[r2SCAN linear response, Monte Carlo] NiO (space group R3m, #160), transition: Curie: Curie temperature from linear response = 452 K
[r2SCAN] OsLaO4 (space group C2/c, #15): volume = 13 Å^3/atom
[PBE] RbCdN3O6 (space group R3, #146): magnetic moment = 0.0 μB per atom
[r2SCAN] NbLuO4 (space group P4/nbm, #125): computed E_g = 4.0 eV
[r2SCAN] Be3Co4As (space group Cmmm, #65): crystallographic density D_x = 7.53 g/cc, cohesive energy (E_coh) = 4.35 eV atom⁻¹, density of states at the Fermi level = 0.209 per eV per atom
[r2SCAN+U] FeNa2Cl4 (space group I41/amd, #141): volume = 23 Å^3/atom
[rVV10] SnBr2 (space group Pmn21, #31): volume = 34 Å^3/atom
[the free ion's multiplets] HgMg3Sm2 (space group R-3m, #166): effective paramagnetic moment μ_eff of the isolated f-electron ion at 300 K = 1.6 μB
[r2SCAN+rVV10] Pb3La2Ca3 (space group P63/mcm, #193): volume = 34 Å^3/atom
[an independent-particle absorption spectrum (r2SCAN+rVV10, shifted to HSE06's gap)] ScHCl2 (space group P63/mmc, #194), gap: HSE06, wavelength: 589, thickness: 500: computed blueshift of the optical absorption onset from the electronic band gap = 0.03 eV, difference in optical absorption threshold between polarizations = 0.28 eV, linear absorption coefficient at a wavelength of 589 nm = 0.00 per μm, photovoltaic efficiency limit for an absorber thickness of 500 nm = 0.0 %, 589 nm refractive index = 2.18, Δn(589 nm) = 0.196
[HSE06] LiScO2 (space group I41/amd): computed E_g = 5.8 eV
[PBE] PdGeF6 (space group R-3, #148): volume = 14 Å^3/atom
[r2SCAN] Sc3NiC4 (space group Immm): magnetic moment = 0.0 μB per atom
[PBE] TaCoAs (space group Pnma): magnetic moment = 0.0 μB per atom
[r2SCAN+rVV10] Ni16Ti7Si6 (space group Fm-3m, #225): magnetic moment = 0.0 μB per atom
[r2SCAN+U] PbMnO3 (space group P4mm): magnetic moment = 0.6 μB per atom
[r2SCAN+U] Fe3O4 (space group I41/amd): volume = 11 Å^3/atom [lab value: Fe3O4 (Fd-3m): volume = 10.57 Å³/atom (diffraction)]
[r2SCAN+U+rVV10] MnKCl4 (space group P21/c, #14): magnetic moment = 0.7 μB per atom
[r2SCAN] BeZr6Sb2 (space group P-62m, #189): crystallographic density D_x = 6.91 g/cc, cohesive energy (E_coh) = 5.39 eV atom⁻¹, density of states at the Fermi level = 0.423 per eV per atom
[r2SCAN] LiAlC2O6 (space group P-31c, #163): computed E_g = 5.3 eV
[r2SCAN fit to orders, Monte Carlo] ZnCoGeS4 (space group I-42m), transition: Néel: T_N (fit to magnetic configurations) = 168 K
[r2SCAN+U] Fe2CaO4 (space group P21/m, #11): computed E_g^dir = 1.55 eV [lab value: Fe2CaO4 (Pnma): band gap = 1.9 eV (p-type)]
[r2SCAN+U] Mn2O5S (space group I41/amd, #141): largest local moment = 4.15 μB, magnetisation μ_0M = 0.00 T, min(E_non-FM) − E_FM = -64 meV per magnetic atom
[HSE06 with spin-orbit coupling] TiIn2Cl6 (space group Fm-3m, #225): offset of the lowest direct bandgap above the fundamental bandgap (HSE06 hybrid functional with spin–orbit interaction) = 0.31 eV, spin–orbit lowering of the HSE06 gap E_g = 0.00 eV
[PBE] sulfamide (O2N2H4S) (space group Fdd2): ΔE_f = -0.5 eV atom⁻¹ [lab value: formation enthalpy = -129.3 kcal/mol (298 K)]
[r2SCAN+rVV10] Hf2BTe2 (space group R-3m): magnetic moment = 0.0 μB per atom
[r2SCAN+U] MnNi4O5 (space group I4/m, #87): crystallographic density D_x = 6.47 g/cc, energy above the convex hull of competing phases = 11 meV per atom
[r2SCAN] Cr2Nb2Si2N7 (space group P-3m1): ΔE_f = -1.1 eV atom⁻¹
[r2SCAN] Ta4VGeC4 (space group P3m1): magnetic moment = 0.0 μB per atom
[r2SCAN] Bi6Mg7Pr2 (space group P3m1, #156): ΔE_f = -0.5 eV atom⁻¹
[r2SCAN] La3CsO5 (space group R3m, #160): crystallographic density D_x = 6.12 g/cc, energy above the convex hull of competing phases = 43 meV per atom, cohesive energy (E_coh) = 6.21 eV atom⁻¹
[HSE06] chalcopyrite GaLiSe2: computed E_g^dir = 3.16 eV, crystallographic density D_x = 4.16 g/cc, energy above the convex hull of competing phases = -86 meV per atom [lab value: band gap = 3.4 eV (powder, optical band gap); GaLiSe2 (Pna21): density = 4.24 g/cm³ (single crystal, calculated from X-ray cell)]